Crystal	Symmetry	Case	Functional	Remark	Result	measured
TiW4	Fmmm, no. 69	-	PET-MAD-S 1.6 (machine-learned potential)	without LO-TO splitting	maximum zone-center phonon frequency (no LO-TO splitting) 216 cm^-1	-
CoGa5Y	P4/mmm, no. 123	substitutional Ni impurity at the Co site, substitution level 1/4	PBEsol	-	electronic density of states near the Fermi level (within about 0.4 eV) 0.374 states/eV per atom	-
CaF2-type nickel disilicide	-	(110) surface plane, film thickness 5.8 Å	r2SCAN	doubtful: it includes the strain energy of another functional's geometry	γ_surf 1.47 J/m^2	-
Al5As6In	P-3m1, no. 164	-	LDA	-	ΔE_f -0.23 eV per atom	-
AlGaIn2O6	P-6m2, no. 187	substitutional F impurity at the O site (next to 3 Al), 16.7% F doping	r2SCAN	-	calculated widest DOS gap near the Fermi level E_F 1.538 eV; calculated energy gap between occupied and unoccupied states 0.000 eV	-
ClMg2P	P-6m2, no. 187	-	PBEsol	-	calculated electronic band gap 1.15 eV	-
Cu2Ge2Sr	I4/mmm, no. 139	-	PBE+D3(BJ)	-	electronic density of states near the Fermi level (within about 0.2 eV) 0.313 states/eV per atom	-
indium antimonide (InSb)	-	(110) surface plane, film thickness 14.1 Å	WC	-	conduction band minimum below the vacuum level 4.17 eV	electron affinity = 4.59 eV (single crystal, (110) face, photoelectric threshold minus gap)
titanium dioxide (TiO2)	-	(110) film, ~10 Å thick, outermost O replaced by S	PBEsol	-	average nearest-neighbor distance 1.964 Å; height difference Δz between the highest and lowest atoms 10.30 Å; nearest-neighbour distance from a substitution site to the rest of the slab 2.362 Å	-
CNZr2	R-3m, no. 166	(11-20) surface plane, film thickness 6.5 Å	PBEsol	-	electronic density of states near the Fermi level (within about 0.2 eV) 0.503 states/eV per atom	-
ordered Mg0.5Zn0.5Te	P-4m2, no. 115	-	PBE	-	cell volume per atom 32.0 A^3/atom	-
aluminum diboride (AlB2)	P6/mmm, no. 191	substitutional Pb impurity at the Al site, substitution level 1/18	LAK	-	electronic density of states near the Fermi level (within about 0.4 eV) 0.102 states/eV per atom	-
AlGa3O8Rb4	P-4m2, no. 115	-	PBEsol	-	cell volume per atom 17.7 A^3/atom	-
ordered Zr0.5Ti0.5Si2	F222, no. 22	-	PET-OMAD-S (machine-learned potential)	-	cell volume per atom 15.1 A^3/atom	-
NbReSi	P31m	As substituting for Si (6-fold site), 1 in 9	PBEsol	-	electronic density of states near the Fermi level (within about 0.4 eV) 0.497 states/eV per atom	-
Ge7Si5	P3m1, no. 156	-	MACE-MPA-0 (machine-learned potential)	-	polycrystalline shear modulus in the Voigt-Reuss-Hill approximation 47.31 GPa; Young's modulus (Voigt–Reuss–Hill average) 118.3 GPa; stiffness matrix element C11 142.7 GPa; stiffness matrix element C12 51.84 GPa; stiffness matrix element C13 35.62 GPa; stiffness matrix element C33 178.6 GPa	-
Co3Se4	-	(001) film, about 11 Å thick	r2SCAN	doubtful	net magnetic moment μ 0.42 Bohr magnetons per atom	-
Li6Cl5Br	P2/m	Te substituting for Cl (site 2 of 3), 1 in 10	PBE	doubtful: the moment doesn't fit the electron count, so bands are partly filled on this k-mesh	net spin magnetic moment per cell 0.778 μ_B; maximum site-projected spin moment 0.606 μ_B	-
corundum-type indium oxide	R-3c, no. 167	(0001) surface plane, film thickness 4.8 Å	PBEsol	-	conduction band minimum below the vacuum level 4.44 eV	In2O3 (Ia-3): electron affinity = 4.5 eV
Au3S2TaTe2	Cmm2, no. 35	substitutional Mo impurity at the Ta site, at a (010) biaxial strain of -0.8% (ordered structure's axes), site fraction 1/4	PET-MAD-S 1.6 (machine-learned potential)	-	ΔE_sub 1.97 eV	-
ordered Si0.5Ge0.25Sn0.25	R3m, no. 160	(11-20) surface plane, 8.3 Å layer with hydrogen surface passivation	HSE06	-	ionization energy 4.92 eV	-
HfNb2Mo3N6	P-62m	-	r2SCAN+SOC	doubtful: it includes the strain energy of another functional's geometry	ΔE_mix vs. P-6m2 NbMoN2 and P-6m2 HfMoN2 -12.77 meV atom⁻¹	-
sulfur (S)	C2, no. 5	-	vdW-DF-cx	doubtful: it relaxed to a cell whose proportions differ from the given one's by over 8%	polycrystalline shear modulus in the Voigt-Reuss-Hill approximation 13.39 GPa; Young's modulus (Voigt–Reuss–Hill average) 34.20 GPa; Poisson's ratio (Voigt–Reuss–Hill average) 0.277; polycrystalline longitudinal sound velocity 4.157 km/s; polycrystalline transverse sound velocity 2.309 km/s; Debye temperature from elastic constants 276.7 K	S (Fddd): Young's modulus = 19.5 GPa; S (amorphous, glassy): Poisson's ratio = 0.379 (273 K); S (orthorhombic, Fddd): shear modulus = 5.3 GPa (single crystal, 298 K, isotropic aggregate value); S (α, orthorhombic, Fddd): Debye temperature = 527 K (298 K)
NbSi8TaTi2	Pm, no. 6	-	r2SCAN	-	ΔE_f -0.43 eV per atom	-
SnSiO4	Cmmm	(010) surface, 9.8 Å film	r2SCAN	doubtful: it includes the strain energy of another functional's geometry	γ_surf 1.54 J/m^2	-
vacancy-ordered double perovskite rubidium hexabromostannate	Fm-3m, no. 225	(111) surface plane, film thickness 6.1 Å	WC	-	ionization energy 6.28 eV	-
hexagonal cesium cadmium bromide	-	-	HSE06	-	calculated widest DOS gap near the Fermi level E_F 3.933 eV; calculated energy gap between occupied and unoccupied states 3.933 eV	optical gap = 4.1 eV (experimental value quoted from earlier work)
Al3Rh	Pm-3m, no. 221	(111) surface plane, film thickness 6.7 Å	PBE	doubtful: it includes the strain energy of another functional's geometry	γ_surf 0.73 J/m^2	-
Se2SnZn	R3m, no. 160	sheet, 2-layer-thick film	LDA	doubtful	ionization energy 4.83 eV	-
BiSbSeTe2	R3m	sheet, 2 layers	PBE+D3(BJ)	doubtful	ionization energy 5.43 eV	-
In3P2As	I-4m2	(100) surface, 4.3 Å film	MACE-MPA-0 (machine-learned potential)	-	γ_surf 0.45 J/m^2	-
MgAg2	Cmcm	neutral Ag-on-Mg antisite, 36-atom cell	PBEsol	-	mean outward NN displacement Δr around the defect -0.012 Å; largest displacement of a host atom 0.080 Å	-